Calculated properties

compound & space group & system & experiment & theory & remark & result \\
\hline
InAlLi2SeS3 & P1, no. 1 & - & - & DFT (r2SCAN) & - & density 3.109 g/cm³; mean distance to the nearest neighbour 2.349 Å; lattice constant a 5.683 Å; lattice constant b 5.741 Å; lattice constant c 6.728 Å; mean distance from Al to its 4 nearest neighbours 2.295 Å \\
MnCo & Pm-3m & - & - & hybrid DFT (HSE06) & - & net moment 2.88 μB per atom \\
ordered Ta0.5Nb0.5P & Pmm2, no. 25 & (010)-plane biaxial strain: +0.75% & - & PET-OMat-S (machine-learned potential) & - & energy relative to the unstrained cell 1.723 meV/atom; mean in-plane stress, positive in tension 2.252 GPa \\
HfBaAs2 & P63/mmc, no. 194 & - & - & DFT (r2SCAN) & - & volume 26.4 Å³ per atom \\
Zn3Cd2Se3Te2 & R3m, no. 160 & (11-20)-plane biaxial strain: -1% & - & DFT-PBEsol & - & lowest optical phonon at the zone centre (negative if imaginary) 23.79 cm⁻¹ \\
Pt6AgSb & Fm-3m & - & - & hybrid DFT (HSE06) & - & bulk modulus 223 GPa \\
Sr3Ra3SO5 & Cm, no. 8 & - & - & hybrid DFT (HSE06) & doubtful: it includes the strain energy of another functional's geometry & energy of formation -2.42 eV per atom \\
AlMn2Si & P4/mmm, no. 123 & - & - & DFT-PBEsol & - & longitudinal speed of sound in a polycrystal 7.127 km/s; transverse speed of sound in a polycrystal 3.639 km/s; elastic Debye temperature 537.4 K \\
Ge2Si3C3 & P3m1, no. 156 & +3% shear, axes [11-20] and [1-100] & - & DFT (r2SCAN) & without LO-TO splitting & top optical phonon 810 cm⁻¹ \\
Al6Cu2RhPt3 & I4mm, no. 107 & - & - & optB88-vdW & - & volume 14.2 Å³ per atom \\
Hf2GeN & P63/mmc & +2.4% biaxial strain in the (0001) plane & - & DFT (r2SCAN) & - & density of states within about 0.2 eV of the Fermi level 0.397 states/eV per atom; mean in-plane stress, positive in tension 5.125 GPa \\
Rh2Ni3 & Immm & -1% biaxial strain in the (100) plane & - & DFT (r2SCAN) & doubtful: two programs disagree under PBEsol & net moment 0.90 μB per atom \\
B2 CuPd & Pm-3m, no. 221 & (111)-plane biaxial strain: -1% & unstrained CuPd (Pm-3m): band gap 0 eV (metallic, no gap) & DFT-PBEsol & - & calculated band gap 0.00 eV \\
VTaSc6O2 & Fm-3m, no. 225 & - & - & DFT-PBEsol & - & lowest optical phonon at the zone centre (negative if imaginary) 21.42 cm⁻¹ \\
InFe5 & P-3m1, no. 164 & - & - & DFT-PBEsol & - & volume 12.5 Å³ per atom \\
Y5Te & P4/mmm, no. 123 & - & - & DFT (r2SCAN) & - & energy of formation -0.42 eV per atom \\
ordered AlAs0.2Sb0.8 & I-4m2, no. 119 & - & - & PET-OMAD-S (machine-learned potential) & - & volume 27.8 Å³ per atom \\
chalcopyrite InCuS2 & - & pressurized to 1.5 GPa & - & DFT (r2SCAN) & - & change in volume -1.932 % \\
GaIn5Sb6 & P31m, no. 157 & - & - & PET-MAD-S 1.6 (machine-learned potential) & - & energy of formation -0.22 eV per atom \\
AlHg2KS4 & I222, no. 23 & pressurized to 1.5 GPa & - & DFT (r2SCAN) & - & longest distance from Al to its first shell of neighbours 2.257 Å; change in volume -5.772 % \\
Mn2GeS4 & I-42m & - & - & DFT (r2SCAN) & doubtful: it relaxed to a cell whose proportions differ from the given one's by over 8% & energy of formation -0.84 eV per atom \\
rhombohedral InSe & - & - & - & r2SCAN+D3(BJ) & - & volume 29.6 Å³ per atom \\
AlGaB3N5 & R3m, no. 160 & (0001)-plane biaxial strain: +0.75% & - & DFT (LDA) & - & calculated band gap 2.58 eV \\
Ir2Ti2Eu & I4/mmm, no. 139 & - & - & r2SCAN+SOC & - & net moment 1.46 μB per atom \\
α-N & Pa-3, no. 205 & pressurized to 2 GPa & N2 (Pa-3) at ambient pressure: highest zone-centre phonon 2328 cm⁻¹ (Raman) & vdW-DF3-opt1 & without LO-TO splitting & top optical phonon 2339 cm⁻¹ \\
CdI2-type SnSe2 & - & uniaxially strained by +3% along [11-20] & unstrained SnSe2 (P-3m1): volume 25.73 Å³/atom (diffraction) & r2SCAN+rVV10 & - & volume 26.6 Å³ per atom \\
Ru4NbTi3 & Pmmm, no. 47 & - & - & hybrid DFT (HSE06) & - & density of states within about 0.2 eV of the Fermi level 0.243 states/eV per atom \\
HfGeO4 & Cmmm, no. 65 & (001)-plane biaxial strain: +1% & - & MACE-MPA-0 (machine-learned potential) & - & lowest optical phonon at the zone centre (negative if imaginary) 136.7 cm⁻¹ \\
TlHSe & P-1, no. 2 & - & - & r2SCAN+D3(BJ) & - & volume 25.8 Å³ per atom \\
ordered MgSe0.5Te0.5 & P3m1, no. 156 & - & - & SCAN & - & volume 29.6 Å³ per atom \\
Mg2Y3Sn & P-3m1 & - & - & optB86b-vdW & - & energy of formation -0.37 eV per atom \\
GaAl2SbAs2 & P1, no. 1 & - & - & DFT (r2SCAN) & - & energy of formation -0.44 eV per atom \\